DFT results

LiZnP (F-43m) / r2SCAN+rVV10 / mean atomic volume 15.3 Å^3/atom [measured: volume = 16.08 Å³/atom (diffraction)]
monoclinic copper germanium sulfide / r2SCAN / mean atomic volume 18.3 Å^3/atom
NaHf5S8 (P2/m) / r2SCAN / mean atomic volume 20.8 Å^3/atom
MgThN2 (R-3m, No. 166) / r2SCAN / mean atomic volume 14.8 Å^3/atom
Tl2Mg12Cd4InAlSe18 (P1) / r2SCAN / mean atomic volume 27.3 Å^3/atom
Ru4ZnSi3 (Im-3m, No. 229) / r2SCAN / mean atomic volume 12.5 Å^3/atom
KPt7CuHgSi8 (P1, No. 1) / r2SCAN / mean atomic volume 17.7 Å^3/atom
Ca8Ni15SiO24(O2)8 (Pm, No. 6) / r2SCANh / mean atomic volume 12.7 Å^3/atom
ScTiSb (P-62m, No. 189) / r2SCAN+rVV10 / mean atomic volume 21.0 Å^3/atom
CuAu5Tl3As4P2 (P2_1/m, No. 11) / r2SCAN / mean atomic volume 23.1 Å^3/atom
Co2Zn3 (P4_132, No. 213) / r2SCAN / mean atomic volume 12.4 Å^3/atom
ScV2Al20 (Fd-3m, No. 227) / r2SCAN / mean atomic volume 16.0 Å^3/atom [measured: volume = 16.56 Å³/atom (diffraction)]
NaHf4Nb6Sn4C8 (P2/m, No. 10) / r2SCAN / mean atomic volume 16.1 Å^3/atom
HfZr2Al12C12 (P-31m, No. 162) / r2SCAN / mean atomic volume 11.8 Å^3/atom
Y6CoV5O24 (F222, No. 22) / r2SCAN+U / mean atomic volume 13.3 Å^3/atom
Cu6PtO8 (C2/m, No. 12) / HSE06 / mean atomic volume 12.3 Å^3/atom
Ca2Ni3 (R-3m) / r2SCAN / mean atomic volume 22.3 Å^3/atom
Cs5Rb10Cu15SbO4(AsO4)9 (Cm) / r2SCAN / mean atomic volume 18.3 Å^3/atom
ordered Sr0.5Ca0.5WO4 (I-4, No. 82) / r2SCAN / mean atomic volume 13.8 Å^3/atom
ZnAu2SnTe4 (I-42m) / r2SCAN+rVV10 / mean atomic volume 31.1 Å^3/atom
chalcopyrite CaGeN2 / HSE06 / mean atomic volume 13.2 Å^3/atom
Al3BC (P6_3/mmc, No. 194) / r2SCAN / mean atomic volume 12.1 Å^3/atom
Pd33Se4 (Amm2, No. 38) / r2SCAN+rVV10 / mean atomic volume 16.1 Å^3/atom
Mn8Co13Sb8 (F-43m, No. 216) / r2SCAN / mean atomic volume 14.3 Å^3/atom